First-principles data

* ZnCd$_{2}$Te$_{3}$ (#156): LDA atomic volume 31 Å³ per atom
* FeLu$_{3}$O$_{6}$ (#36): LAK magnetic moment per atom 0.5 μ_B/atom
* Ni$_{7}$PtCoFe$_{3}$ (#47), -0.5% biaxial strain in the (001) plane: MACE-MPA-0 (machine-learned potential) atomic volume 12 Å³ per atom
* L12 Rh$_{3}$V, +0.8% biaxial strain in the (111) plane: PBEsol computed energy band gap 0.0 eV
* RbIF$_{6}$ (#166): r²SCAN hole conductivity effective mass (directional harmonic mean) 3.511 m_e, median optical transition energy E$_{med}$ 8.505 eV
* Cu5GaAl4 (P4/mmm): PBEsol atomic volume 13 Å³ per atom
* chalcopyrite CdSnAs2 (I-42d): r²SCAN ρ 5.574 g/cc, average nearest-neighbor distance 2.634 angstrom, cell parameter a 6.144 angstrom, length of lattice vector c 12.03 angstrom, average Sn-site bond length (4 nearest neighbors) 2.626 angstrom; vs observed: density = 5.72 g/cm³ (chalcopyrite), a = 6.092 Å (chalcopyrite, X-ray diffraction)
* FeTi2S4 (Fd-3m): optB86b-vdW (remark: not the ground state) atomic volume 18 Å³ per atom
* AlBSb$_{2}$ (#160): HSE06 (remark: doubtful) computed minimum direct band gap 0.411 eV
* ordered SnS$_{0.75}$Se$_{0.25}$ (#38), at 3 GPa: HSE06 computed energy band gap 0.3 eV; vs observed: SnS0.75Se0.25 (alloy, orthorhombic, Pnma): smallest direct gap = 1.2 eV (film, UV-Vis transmission)
* MnCdO$_{3}$ (#140): MACE-MPA-0 (machine-learned potential) (remark: not the ground state) atomic volume 11 Å³ per atom
* MnNi$_{3}$Y$_{2}$Ge$_{4}$ (#115), -0.8% biaxial strain in the (001) plane: r²SCAN DOS near E$_{F}$ (about ±0.2 eV) 0.453 states/eV per atom, largest local magnetic moment (spin contribution) 3.666 μ_B, mean in-plane stress (negative in compression) -1.374 GPa
* YbRbSe$_{2}$ (#166), +0.5% biaxial strain in the (0001) plane: PBEsol (remark: 4f levels left out) computed minimum direct band gap 2.653 eV
* C7Br5N (Pc): LDA (remark: doubtful) hole conductivity effective mass (directional harmonic mean) 2.351 m_e
* AlNiTlF$_{6}$ (#149), +1.2% biaxial strain in the (0001) plane: WC magnetic moment per atom 0.2 μ_B/atom
* C$_{3}$H$_{6}$N$_{8}$ (#2): BEEF-vdW atomic volume 9 Å³ per atom; vs observed: volume = 8.57 Å³/atom (150 K, diffraction)
* AlGa$_{2}$As$_{3}$ (#21): PBEsol+SOC computed energy band gap 0.8 eV
* TiScN$_{2}$ (#123): PBEsol atomic volume 10 Å³ per atom
* Y$_{3}$O (#167): PBEsol atomic volume 22 Å³ per atom
* CuZnO2 (P3m1), +1% uniaxial strain along [1-100]: PET-OMat-S (machine-learned potential) atomic volume 12 Å³ per atom
* BaSr3Zr4O12 (P-42m), +1% biaxial strain in the (001) plane, other dimensions held: PBE0 computed minimum direct band gap 5.796 eV
* C$_{5}$H$_{5}$BrNO$_{4}$Re (#2), at 3 GPa: rVV10 atomic volume 11 Å³ per atom; vs observed: C5H5BrNO4Re (P-1) at ambient pressure: volume = 12.58 Å³/atom (293 K, diffraction)
* NiTiSi$_{2}$ (#31): LDA DOS near E$_{F}$ (about ±0.2 eV) 0.386 states/eV per atom
* GaInCu$_{2}$O$_{4}$ (#166): CAM-B3LYP computed minimum direct band gap 6.188 eV
* AgGe (#191): LDA (remark: doubtful) DOS near E$_{F}$ (about ±0.2 eV) 0.467 states/eV per atom
* MnNa$_{2}$TeO$_{6}$ (#146), spins alternating (0001) planes: TM computed energy band gap 1.7 eV
* PdZr$_{2}$S$_{6}$ (#2): MS-B86bl (remark: doubtful: it includes the strain energy of another functional's geometry) enthalpy of formation -1.0 eV per atom
* Ni9AuSn2 (P4/mmm): BLYP magnetic moment per atom 0.1 μ_B/atom
* o-MAX AlMo$_{2}$TiC$_{2}$: LDA enthalpy of formation -0.5 eV per atom
* C$_{10}$H$_{24}$Cu$_{2}$N$_{4}$O$_{8}$ (#2), at 2 GPa: HSE12s (remark: not the ground state) magnetic moment per atom 0.0 μ_B/atom
* Ni2In-type dicobalt germanide: PBEsol DOS near E$_{F}$ (about ±0.2 eV) 1.010 states/eV per atom
* RbZnAuTe2 (Cmme), -1.2% biaxial strain in the (010) plane: HSE06 computed minimum direct band gap 2.651 eV, ΔE vs. the undeformed cell 1.006 meV atom⁻¹, mean in-plane stress (negative in compression) -0.363 GPa